Calculated properties

MgZnO2 [P-4m2], +1% biaxial strain in the (100) plane / PBEsol / mean electron mass: 0.26 m_e
Ti$_2$AlC MAX phase, using the Ti$_2$GaC cell parameters / PBEsol / resistivity from phonons at 300 K (in the basal plane): 7.938 μΩ cm / resistivity from phonons at 300 K (along c): 29.13 μΩ cm / electron-phonon coupling constant λ: 0.150 / electrons' mean free path at 300 K: 16.32 nm; vs experiment: unstrained Ti2AlC (211 MAX phase, P63/mmc): resistivity 36 μΩ cm (300 K); unstrained Ti2AlC (P63/mmc): resistivity 40 μΩ cm (ceramic)
TiAl2Ru3 [P4/mmm] / PET-OMAD-S (machine-learned potential) / volume: 13.5 Å³/atom
β-brass (CuZn) [Pm-3m], +2% biaxial strain in the (111) plane, other dimensions held / MACE-MPA-0 (machine-learned potential) / lowest optical phonon at the zone centre (negative if imaginary): 162.8 cm⁻¹
YScGaN$_3$ [#156], (0001) plane strained biaxially by -1.5% / LDA / hole mass (harmonic mean over directions): 0.593 m_e
NbRh [P63/mmc] / r2SCAN / energy of formation: -0.12 eV/atom
Hf$_2$ZrCN$_2$ [#164] / PBEsol / lowest optical phonon at the zone centre (negative if imaginary): 120.2 cm⁻¹ / resistivity from phonons at 300 K (in the basal plane): 13.21 μΩ cm / resistivity from phonons at 300 K (along c): 13.14 μΩ cm / electron-phonon coupling constant λ: 0.584 / electrons' mean free path at 300 K: 7.120 nm
WSi$_2$Ru [#225] / PBE / volume: 13.6 Å³/atom
Pd [Fm-3m] / MEAM (force field) / volume: 14.7 Å³/atom; vs experiment: volume 14.75 Å³/atom (diffraction)
AlB2-type YB$_2$ / PET-MAD-S 1.6 (machine-learned potential) / volume: 12.2 Å³/atom; vs experiment: volume 11.98 Å³/atom (diffraction)
Al3PAs2 [P3m1] / TPSS / hole mass (harmonic mean over directions): 0.289 m_e
MgRu$_2$ [#227] / PBEsol / energy of formation: 0.23 eV/atom
YGaN$_2$ [#115], (110) plane strained biaxially by +0.75% / PET-MAD-S 1.6 (machine-learned potential) / energy relative to the unstrained cell: 0.751 meV/atom / mean in-plane stress, positive in tension: 1.045 GPa
WC-type MoP, under an applied pressure of 4 GPa / PBEsol / resistivity times mean free path, ρλ (in the basal plane): 12.35 10⁻¹⁶ Ω m² / resistivity times mean free path, ρλ (along c): 8.902 10⁻¹⁶ Ω m²
YAg [#221], using the YIn cell parameters / PBEsol / mean distance to the nearest neighbour: 3.209 Å / mean distance from the Ag site to its 8 nearest neighbours: 3.209 Å
TaP [P63/mmc] / PBEsol / density of states within about 0.2 eV of the Fermi level: 0.340 states/eV per atom / Drude plasma energy (mean over directions): 3.383 eV / Drude plasma energy (in the basal plane): 3.385 eV / Drude plasma energy (along c): 3.380 eV / resistivity times mean free path, ρλ (mean over directions): 19.47 10⁻¹⁶ Ω m² / resistivity times mean free path, ρλ (in the basal plane): 19.32 10⁻¹⁶ Ω m²